First-principles data

Ga2TeSe (space group P-6m2); DFT-HSE06; calculated energy band gap 0.82 eV [expt.: GaTe0.5Se0.5 (alloy, monoclinic, C2/m): band gap = 1.8 eV (nanostructure, photoluminescence)]
SnGeSeTe(11-20) surface (space group R3m, no. 160), 19.1 Å slab; DFT-HSE06; calculated energy band gap 0.81 eV
SrInAl2Sb (space group P3m1), (11-20) surface, 4.5 Å film; DFT-PBE; ionisation energy 3.96 eV
LaAgSb2(100) surface (space group P4/nmm, no. 129), 4.4 Å slab; DFT-r2SCAN; electronic density of states near the Fermi level (within about 0.2 eV) 0.340 states/eV per atom